DFT results

HSE run on Na6ScTa3Si6O24 in P1 finished: computed energy gap = 5.52 eV
Boltzmann equation in r2SCAN run on SrRuO4 in P2/c finished: ⟨Γ/ω⟩ (phonon BTE, r2SCAN, 300 K) = 8.06 %
isotropic Eliashberg theory in r2SCAN run on Zr2InC MAX phase finished: isotropic Eliashberg T_c (r2SCAN, SOC-corrected where applicable) = 0.0 K
HSE run on As2 Ca1 Zn2 in P-3m1 finished: hole Fermi surface complexity factor (HSE06) = 0.9, minimum effective mass of holes over all directions at the HSE06 level = 0.30 m_0, maximum effective mass of holes over all directions with the HSE06 hybrid functional = 0.50 m_0, minimum same-k energy spacing between the topmost valence band and the next near the valence band maximum in HSE06 = 0.05 eV, assured hole complexity factor calculated with the HSE06 hybrid functional = 0.9, assured hole density-of-states effective mass (HSE06) = 0.33 m_0
HSE run on SrCdZn2O4 in I-42m finished: computed minimum direct band gap = 2.61 eV
r2SCANh run on cubic LaAlO3 in Pm-3m finished: ε_s = 30.9; vs experimental value: LaAlO3 (phase not stated): static permittivity = 23.2 (substrate at microwave frequency)
HSE run on ilmenite-type MgGeO3 in R-3, temperature: 300, grain: 20 finished: κ_L along c at 300 K (HSE06, phonon BTE) = 13.92 W/m-K
r²SCAN run on SmZnAsO in P4/nmm, (101) surface finished: surface formation energy = 0.94 J/m2
r²SCAN run on In1 Zr3 in P6_3/mmc, (20-21) facet finished: work function Φ = 3.89 eV
the spin-polarised Bethe-Salpeter equation (on G0W0's levels from HSE06) run on Mn1 Na2 O3 in C2/m finished: lowest ligand-field (d→d) transition energy in the Bethe-Salpeter approach = 2.51 eV
r2SCAN+U run on Ca2 Cr1 Nb1 O6 in P2_1/c finished: bulk modulus K = 182 GPa
r²SCAN run on Cs1 Hg1 Nd1 Se3 in Cmcm finished: lattice thermal conductivity along the a axis at 300 K from the Boltzmann transport equation with r2SCAN = 1.07 W/m-K, phonon thermal conductivity along b at 300 K from r²SCAN Boltzmann transport calculations = 0.31 W/m-K, phonon thermal conductivity along the c axis at 300 K from r2SCAN Boltzmann transport calculations = 0.75 W/m-K, phonon mean free path at which the normalized cumulative κ_L reaches 0.5 (BTE with r2SCAN, T = 300 K) = 7.8 nm, κ_L (avg., isotopically pure, 300 K, r2SCAN-BTE) = 0.72 W/m-K, four-phonon scattering fraction for heat-carrying modes at 300 K from the Boltzmann transport equation with r2SCAN = 18.4 %
r²SCAN run on Sr2MnO4 in I4/mmm finished: bulk modulus K = 139 GPa; vs experimental value: bulk modulus = 129 GPa (layered perovskite, quoted from earlier high-pressure experiment)
r²SCAN run on YCu2Sn2 in P4/nmm, (113) surface finished: work function Φ = 4.34 eV
HSE run on Cu1 O3 Ta1 in C2/m finished: computed minimum direct band gap = 2.93 eV; vs experimental value: Cu1 O3 Ta1 (R-3c): band gap = 2.23 eV (powder, diffuse reflectance)
r²SCAN run on Hg1 Mg2 S4 Zn1 in I-42m finished: D_calc = 4.07 g/cm^3, E_hull (compound itself excluded from the hull) = 29 meV/atom, cohesive energy = 3.26 eV/atom
r²SCAN run on Cs2 O4 Ru1 in Pnma finished: ΔE_f = -1.50 eV/atom
r2SCAN+rVV10, for the best-conducting or the mean polarisation run on Ge1 Sc5 Te5 in C2/m finished: lowest plasmon excitation energy (polarization-averaged or polarized along the best-conducting direction) = 0.75 eV
r²SCAN run on O4 Rh1 Sr2 in I4/mmm (remark: the magnetic order is undecided) finished: total magnetic moment per atom = 0.16 Bohr magnetons per atom
GGA-PBEsol run on LaCd2 in P6/mmm finished: ΔE_f = -0.38 eV/atom
strained cells' stresses (r2SCAN) run on Bi1 Ca1 Cl6 K1 in P-31c finished: P-wave modulus (AMSET input) = 23 GPa
HSE run on InSbS4 in P2/m finished: computed energy gap = 0.98 eV
r²SCAN run on Cs1 Li1 Se2 Zn1 in I-4m2 finished: dimensionless Fröhlich parameter α (electrons) = 1.367, large electron polaron binding energy = 28.6 meV, Fröhlich polaron mass for electrons = 0.294 m_0, Fröhlich coupling constant for holes = 2.97, large hole polaron binding energy = 62.6 meV, hole large-polaron effective mass = 1.996 m_0
vdW-DF3-opt2 run on Ge2 Se3 in R-3m finished: total magnetic moment per atom = 0.00 Bohr magnetons per atom
isotropic Eliashberg theory in r2SCAN run on Ag1 Cu7 in P4/mmm, spin-orbit: if heavy finished: isotropic Eliashberg T_c (r2SCAN, SOC-corrected where applicable) = 0.0 K
r2SCAN+rVV10 run on Au1 O1 Y3 in Pnma, (100) facet finished: work function Φ = 2.89 eV
r²SCAN run on CuSbS in Pnma finished: r2SCAN electron-phonon coupling constant λ at a doping of 0.05 holes per atom = 0.222, Allen–Dynes log-average phonon frequency (0.05 holes/atom, r2SCAN) = 9.4 meV, r2SCAN-based critical temperature for superconductivity in anisotropic theory under p-type doping of 0.05 holes per atom = 0.0 K, superconducting T_c at 0.05 holes/atom (r2SCAN) = 0.0 K
r²SCAN run on Ba1 Cl8 Cs6 in Fm-3m finished: elastic shear modulus = 6 GPa, E = 15 GPa
r²SCAN run on Al3 S4 in Fd-3m finished: bulk modulus K = 91 GPa
r²SCAN run on Fe7Pt in Im-3m, (110) surface finished: surface formation energy = 2.37 J/m2
r²SCAN run on Sc2IrIn in Fm-3m, (110) surface finished: work function Φ = 3.78 eV
a fit to the RPA's screening (on r2SCAN's bands) run on AsI7 in P-421m finished: inverse screening length = 1.02 Å⁻¹